With r2SCAN+rVV10, we obtain for TlInSe2 in Fd-3m a mean atomic volume of 26.3 Å3/atom. Measurements on TlInSe2 (I4/mcm) find a volume of 27.77 Å³/atom (diffraction).